Simulation summary

According to DFT (PBEsol), B2 LiPd (+2% biaxial strain in the (001) plane) has a density of electronic states g(E) within roughly 0.2 eV on either side of the Fermi level of 0.337 states/eV per atom, an avg. Fermi velocity v_F of 7.593 10⁵ m/s, an energy difference ΔE with respect to the unstrained lattice of 2.518 meV atom⁻¹ and an average in-plane stress (σ_xx + σ_yy)/2 (tensile > 0) of 1.697 GPa. At the HSE06@PBE level, SnBa3S5 (I4/mcm, No. 140) (+2% biaxial strain in the (001) plane) shows a computed energy gap of 2.72 eV. At the PET-MAD-S 1.6+D3(BJ) (machine-learned potential) level, SnSrRb2IBr5 (Pmmm, No. 47) (at 1 GPa) shows a cell volume per atom of 39.6 Å³/atom. At the AM05 level, ThFe4Al8 (I4/mmm) shows a net magnetization of 0.39 μB per atom. At the PET-OMat-S (machine-learned potential) level, Hf4CN3 (Pm-3m, No. 221) shows a speed of sound (longitudinal, polycrystalline) of 5.880 km s⁻¹, a polycrystalline shear wave velocity of 3.435 km s⁻¹ and an elastic-constant Debye temperature T_D of 497.1 K. At the r2SCAN meta-GGA level, ScCuO2 (R-3m, No. 166) (on the lattice of CuInO2) shows a lowest ω_opt(Γ) (< 0 if imaginary) of 132.4 cm⁻¹. At the DFT (PBEsol) level, Mo2HfN3 (P-3m1, No. 164) shows a cell volume per atom of 10.4 Å³/atom. At the PET-MAD-S 1.6 (machine-learned potential) level, a two-dimensional structure of Sc2Te3 (-1% uniaxial strain along a shortest lattice vector) (remark: without LO-TO splitting) shows a top zone-centre optical mode of 253 cm⁻¹. At the GFN1-xTB (tight binding) level, Bi5AsSe3Te3 (P3m1, No. 156) shows a cell volume per atom of 27.2 Å³/atom. According to DFT (PBEsol), TaLiN2 (R-3m, No. 166) has a conduction-band effective mass of 0.66 m_e. At the PBE+D3(BJ) level, BiSb3S2Te4 (R3m) (+2.4% biaxial strain in the (001) plane) shows a (001) out-of-plane strain of -2.755 %. According to r²SCAN+D4, spinel ZnIn2O4 (Fd-3m) has a lowest ω_opt(Γ) (< 0 if imaginary) of 79.30 cm⁻¹. At the PW91 level, a two-dimensional structure of ordered W0.5Mo0.5Te2 (+1.6% biaxial strain in its plane) (remark: doubtful: the k-points may have missed a band edge, or a crossing of bands) shows a computed lowest direct band-gap energy E_dir of 0.934 eV. At the r2SCAN meta-GGA level, palmierite-type Nb2Ba3O8 shows a lattice constant a of 6.060 Å, a lattice constant c of 21.35 Å, a ρ of 5.324 g/cm^3, an average nearest-neighbour interatomic distance of 2.030 Å and a longest Ba bond length in the first coordination shell of 2.782 Å. Measurements on it find a = 6.048, c = 21.289 Å (diffraction). At the PET-OMat-S (machine-learned potential) level, Sr3HfMn2O9 (P4mm) shows an isotropic shear modulus μ (Hill approximation) of 92.28 GPa, a VRH Young's modulus of 225.4 GPa, a c11 of 265.0 GPa, a c12 of 67.62 GPa, a c13 of 63.59 GPa and a c33 of 294.1 GPa. According to DFT (PBE), ordered CuCl0.75Br0.25 (P3m1, No. 156) (+2.4% uniaxial strain along [1-100], other dimensions held) has a computed lowest direct band-gap energy E_dir of 0.318 eV. According to DFT (PBE), a sheet of Ga2SeTe2 (on the lattice of Sb2SeTe2) has a WF of 5.41 eV. At the DFT (PBEsol) level, RuCo2Si6 (P-3m1, No. 164) shows a density of electronic states g(E) within roughly 0.2 eV on either side of the Fermi level of 0.351 states/eV per atom. According to DFT (PBE), Cr2CaGe2 (Fddd, No. 70) has a lattice constant a of 6.057 Å, a b lattice parameter of 10.40 Å and a lattice constant c of 12.55 Å. At the DFT (PBE) level, TaLaSr2As4 (C2/m, No. 12) (+1% uniaxial strain along [010]) shows a lattice constant a of 14.43 Å, a b lattice parameter of 4.162 Å, a lattice constant c of 7.248 Å, a ρ of 6.160 g/cm^3, an average nearest-neighbour interatomic distance of 2.839 Å and a d_min(Sr–first shell) of 3.095 Å. According to PW91, NbWGeSi3 (Amm2) (+3.6% biaxial strain in the (100) plane) has a computed energy gap of 0.00 eV. According to DFT (PBEsol), NbTaAg2O6 (R-3, No. 148) has a ΔE_f of -1.96 eV/atom. At the GFN1-xTB (tight binding) level, V4ZrN5 (R-3m, No. 166) (remark: doubtful: it relaxed to a cell whose proportions differ from the given one's by over 8%) shows a compression modulus of 184 GPa. At the DFT (PBEsol) level, TiZr4HfN6 (Pm, No. 6) shows a cell volume per atom of 11.3 Å³/atom.